Calculated properties

At the MACE-MPA-0 (machine-learned potential) level, ordered Mg<sub>0.5</sub>Zn<sub>0.5</sub>O (R3m) shows a V/N of 12.3 A^3/atom.
Measurements on InN (P63mc) find a band gap of 0.7 eV (photoluminescence). According to HSE06, w-InN has a calculated minimum direct energy gap of 0.381 eV.
According to r2SCAN, NaBaIn2GaP4 (P-42m) (-1.5% uniaxial strain along [001]) (remark: doubtful) has a DOS within ~0.2 eV of E<sub>F</sub> of 0.026 states/eV per atom.
At the PBEsol level, Mo<sub>2</sub>VGeSi<sub>5</sub> (Cm) shows a V/N of 13.3 A^3/atom.
According to GLLB-SC, cubic perovskite TiBaO<sub>3</sub> (ε_[110] = +1%, uniaxial) (remark: doubtful) has a direction-averaged hole mass m<sub>h</sub> (harmonic mean) of 1.347 m_0.
According to PBEsol, NbHfC<sub>2</sub> (P4/mmm) has a K<sub>0</sub> of 288 GPa.
At the PBEsol level, CaPbTi2O6 (Pmm2) (-0.75% uniaxial strain along [010]) shows an a-axis lattice constant of 3.743 Å, a cell parameter along the b axis of 7.515 Å, a lattice parameter c of 4.516 Å, a crystal density of 5.738 g/cc, a mean nearest-neighbor separation of 1.957 Å and a shortest O–X distance (X in the first shell) of 1.754 Å.
At the PBE level, Na2AgSn (P63/mmc) (+2.25% uniaxial strain along [0001]) shows a DOS within ~0.2 eV of E<sub>F</sub> of 0.541 states/eV per atom, an E<sub>strained</sub> − E<sub>unstrained</sub> of 0.784 meV per atom and an applied uniaxial stress (σ > 0 for tension) of 0.532 GPa.
According to LDA, PtZrS<sub>4</sub> (C2/m) has a conduction-band effective mass of 0.39 m_0.
At the PBEsol level, AuInSe2 (P3m1) shows a formation energy from the elements of -0.21 eV atom⁻¹.
In the lab, Mg0.25Zn0.75O (alloy, P63mc) shows a band gap of 3.83 eV (film, optical absorption). At the GW (G₀W₀@PBE) level, ordered Mg<sub>0.25</sub>Zn<sub>0.75</sub>O (Pm) shows a calculated minimum direct energy gap of 2.423 eV.
According to r2SCAN, ordered In<sub>0.5</sub>Ga<sub>0.5</sub>S (P4/mmm) (remark: doubtful) has a ⟨v<sub>F</sub>⟩ of 8.522 10⁵ m/s.
According to MACE-MPA-0+D3(BJ) (machine-learned potential), ordered Hf<sub>0.25</sub>Zr<sub>0.25</sub>Ti<sub>0.5</sub>O<sub>2</sub> (Pmm2) (ε = +3.6% along [001], all other strain components zero) (remark: without LO-TO splitting) has a highest Γ-point phonon frequency of 617 cm-1.
At the GFN1-xTB (tight binding) level, ordered MoS<sub>1.25</sub>Se<sub>0.75</sub> (P3m1) ((0001) plane strained biaxially by +2%, remaining dimensions unchanged) (remark: doubtful: it relaxed to a cell whose proportions differ from the given one's by over 8%) shows a calculated energy band gap of 0.00 eV.
According to PBE, BiTl<sub>6</sub>SbO<sub>6</sub> (Cm) has a formation energy from the elements of -0.80 eV atom⁻¹.
According to PBE+D3(BJ), ordered Sn<sub>0.5</sub>Si<sub>0.5</sub>S<sub>2</sub> (P2) (remark: doubtful) has a direction-averaged hole mass m<sub>h</sub> (harmonic mean) of 1.643 m_0.
At the HSE06@PBE level, ordered InGa<sub>0.5</sub>Al<sub>0.5</sub>S<sub>3</sub> (R3) shows a calculated minimum direct energy gap of 2.035 eV.
In experiments on ZnGeN2 (Pna21), the volume is 11.40 Å³/atom (diffraction). At the PBEsol level, ZnGeN<sub>2</sub> (P2<sub>1</sub>/c) shows a V/N of 12.1 A^3/atom.
At the rSCAN level, HfCaH<sub>6</sub> (R-3m) (remark: doubtful: it includes the strain energy of another functional's geometry) shows a formation energy from the elements of -0.37 eV atom⁻¹.
Measurements on unstrained AlCu (C2/m) find a volume of 14.03 Å³/atom (diffraction). At the PBE level, AlCu (P4/mmm) (+1% biaxial strain in the (110) plane) shows a V/N of 13.7 A^3/atom.
At the r2SCAN level, a 2D form of ordered TaSe<sub>1.5</sub>S<sub>0.5</sub> shows a calculated energy band gap of 0.00 eV.
At the AM05 level, ordered Ge<sub>0.5</sub>Si<sub>1.5</sub>C<sub>3</sub> (Cm) ((001) biaxial strain, ε = -1%) shows a DOS within ~0.2 eV of E<sub>F</sub> of 0.166 states/eV per atom.
At the PBE level, ordered Ge<sub>0.5</sub>Si<sub>0.5</sub>O<sub>2</sub> (P2<sub>1</sub>) shows a conduction-band effective mass of 0.57 m_0.
According to PBE, SnGe2Se3 (P-3m1) (+1% biaxial strain in the (0001) plane) has a calculated energy band gap of 0.00 eV.